SiO₂ [#182]
functional: SevenNet-0+D3(BJ) (machine-learned potential)
remark: without LO-TO splitting
highest zone-center phonon: 1231 cm-1
experimental value: SiO2 (rutile (stishovite), P42/mnm): highest zone-centre phonon = 967 cm⁻¹ (Raman scattering)

delafossite CuScO2 [R-3m]
functional: HSE06
calculated band gap: 3.70 eV
experimental value: optical gap = 3.88 eV (3-layer polytype, powder, UV-vis absorption spectra)

NaLiO [#194]
functional: SCAN
hole mass (harmonic mean over directions): 1.567 m_e

AlB₂N₃ [#156], at 4 GPa
functional: rev-vdW-DF2
lattice constant a: 2.634 Å
lattice constant c: 15.81 Å
density: 3.168 g/cm³
mean distance to the nearest neighbour: 1.615 Å
shortest distance from N to its first shell of neighbours: 1.521 Å
longest distance from N to its first shell of neighbours: 1.854 Å

InAlN2 [P3m1]
functional: GLLB-SC
calculated band gap: 1.90 eV
experimental value: Al0.5In0.5N (alloy, wurtzite, P63mc): optical gap = 2.56 eV (film, sputtered on sapphire, degenerate n-type 10^20-10^21 cm-3, Burstein-Moss shifted)

WMoO₆ [#25], +2.4% biaxial (001) strain at constant perpendicular cell length
functional: PBE
mean distance to the nearest neighbour: 1.846 Å
shortest distance from W to its first shell of neighbours: 1.770 Å
longest distance from W to its first shell of neighbours: 1.951 Å

LuAgNF [#160]
functional: PET-MAD-S 1.6+D3(BJ) (machine-learned potential)
remark: without LO-TO splitting
highest zone-center phonon: 491 cm-1

Si₅P₆O₂₅ [#148], +1.2% isotropic strain within the (0001) plane
functional: PET-OMat-S (machine-learned potential)
energy relative to the unstrained cell: 1.397 meV/atom
mean in-plane stress, positive in tension: 1.498 GPa

WTaSi₄ [#67]
functional: PET-OMAD-S (machine-learned potential)
volume: 13.9 Å³/atom

Ag₂HgI₄ [#82]
functional: revPBE+D3(BJ)
formation energy: -0.51 eV/atom

ZnAl [#166], +1% isotropic strain within the (0001) plane
functional: PBE
strain normal to the (0001) plane: -1.209 %

Hf₃Co₅B₂ [#127]
functional: PBE
magnetic moment: 0.00 μB/atom

Sr₂HfSnO₆ [#123]
functional: r2SCAN
electron effective mass: 0.33 m_e

half-Heusler ScNiBi
functional: WC
shear modulus (Hill average): 60.18 GPa
Young's modulus (Hill average): 150.8 GPa
elastic constant C11: 189.4 GPa
elastic constant C12: 57.80 GPa
elastic constant C44: 56.69 GPa

InGa₃Tl₂P₆ [#115]
functional: PET-OMAD-S (machine-learned potential)
bulk modulus: 67 GPa

CuAu-ordered Ga2AsSb [P-4m2], -1.2% biaxial strain in the (001) plane
functional: PBE0
calculated smallest direct gap: 1.159 eV
experimental value: unstrained GaAs0.5Sb0.5 (alloy, F-43m): band gap = 0.81 eV

SnO₂ [#194]
functional: r2SCAN
formation energy: -1.35 eV/atom
experimental value: SnO2 (tetragonal, P42/mnm): formation enthalpy = -577.63 kJ/mol (298 K)

NaSnP [#129]
functional: PBEsol
remark: without LO-TO splitting
highest zone-center phonon: 239 cm-1

Ga2Al2N3Sb [Pm]
functional: r2SCAN
shortest distance from N to its first shell of neighbours: 1.819 Å
longest distance from N to its first shell of neighbours: 1.963 Å

Si [#221]
functional: PBE
density: 2.866 g/cm³
mean distance to the nearest neighbour: 2.534 Å
lattice constant a: 2.534 Å
mean distance from the Si site to its 3 nearest neighbours: 2.534 Å
experimental value: Si (α): density = 2.33 g/cm³ (298 K)

antifluorite Rh₂P, at the lattice parameters of Rh₂As
functional: r2SCAN
mean distance to the nearest neighbour: 2.466 Å
mean distance from the P site to its 8 nearest neighbours: 2.466 Å

MgScGaSnN₄ [#6], +3.6% isotropic strain within the (100) plane
functional: PBEsol
remark: without LO-TO splitting
highest zone-center phonon: 666 cm-1

TiW₂Se₆ [#148]
functional: rev-vdW-DF2
formation energy: -0.58 eV/atom

HfTa₃C₄ [#221], +3% isotropic strain within the (111) plane
functional: r2SCAN
density of states within about 0.2 eV of the Fermi level: 0.278 states/eV per atom
energy relative to the unstrained cell: 38.36 meV/atom
mean in-plane stress, positive in tension: 17.40 GPa